DFT results

## tetragonal Ca2PdZn7 (P-4m2, No. 115), neutral Zn vacancy (site 5 of 5), 30-atom cell, chemical potentials of the pure elements
r2SCAN+SOC results
remark: doubtful: it includes the strain energy of another functional's geometry
formation energy E_f: 0.84 eV

## InCrS3, sheet
DFT-LDA results
ionisation energy: 6.12 eV

## tetragonal AgLaOSe (P4/nmm, No. 129), neutral Ag vacancy, 32-atom cell, chemical potentials of the pure elements
r2SCAN meta-GGA results
formation energy E_f: 0.74 eV

## orthorhombic CMn2SiZr (Cmcm, No. 63), Ti replacing Mn, 1/12 substitution
DFT (PBEsol) results
lattice parameter a: 3.471 Å
unit cell dimension b: 10.42 Å
c: 6.874 Å
average distance from the impurity site to its closest neighbour: 1.976 Å
volumetric strain based on volume per atom: 1.582 %

## orthorhombic Cd3Mg2SSe4 (Imm2, No. 44), As replacing Se (next to 1 Cd and 3 Mg), 1/12 substitution
PBEsol+D3(BJ) results
total spin moment per cell: 0.999 Bohr magnetons
maximum site-projected spin moment: 0.274 Bohr magnetons

## monoclinic AsNSr2Zn(100) (P21/m, No. 11), d_slab = 6.5 Å
r2SCAN meta-GGA results
calculated lowest direct band-gap energy E_dir: 0.645 eV

## In3Al4As7 (Cm), O substituting for As (site 1 of 7), 1 in 21
r2SCAN meta-GGA results
lattice parameter a: 7.216 Å
unit cell dimension b: 4.088 Å
c: 23.59 Å
volumetric strain based on volume per atom: -1.889 %

## orthorhombic AlCCo2Y(100) (Cmcm, No. 63), d_slab = 3.8 Å
HSE06 hybrid DFT results
work function Φ: 3.87 eV

## tetragonal Hf2InPt2Sb(110) (I-42d, No. 122), d_slab = 4.5 Å
DFT (PBEsol) results
surface energy: 1.73 J/m²

## hexagonal CaHg2(11-20) (P6/mmm, No. 191), d_slab = 9.8 Å
HSE06 hybrid DFT results
remark: doubtful: it includes the strain energy of another functional's geometry
surface energy: 0.75 J/m²

## Ba2AuAg3Sn4 (P-4m2), neutral Ba vacancy, 30-atom cell, from the pure elements
HSE06 hybrid DFT results
remark: doubtful: it includes the strain energy of another functional's geometry
formation energy E_f: 3.78 eV

## cubic CaCu6O8 (Fm-3m, No. 225), Fe replacing Cu, 1/24 substitution
HSE06 hybrid DFT results
total spin moment per cell: 3 Bohr magnetons
maximum site-projected spin moment: 2.646 Bohr magnetons

## orthorhombic BPd4Pt2 (Fddd, No. 70), In replacing Pd, 1/16 substitution
PET-OMat-S (machine-learned potential) results
substitutional energy: -0.88 eV

## orthorhombic NNbO2Sr (Ima2, No. 46), S replacing N, 1/6 substitution
r2SCAN meta-GGA results
calculated widest band gap in the vicinity of the Fermi level: 1.512 eV
calculated gap between the highest occupied and lowest unoccupied levels: 0.000 eV
measured: undoped NNbO2Sr (phase not stated): band gap 1.8 eV

## trigonal MgTe6Zn5 (P3m1, No. 156), Ga replacing Zn (site 2 of 5), 1/15 substitution
r2SCAN meta-GGA results
substitutional energy: 1.27 eV

## orthorhombic CuGeO3 (Pmma), Se substituting for Ge, 12.5% Se
Hartree-Fock results
remark: not the ground state
calculated widest band gap in the vicinity of the Fermi level: 11.15 eV
calculated gap between the highest occupied and lowest unoccupied levels: 11.15 eV
measured: undoped CuGeO3 (Pmma): optical gap 3.5 eV (roughly, at an unstated temperature, from the absorption edge)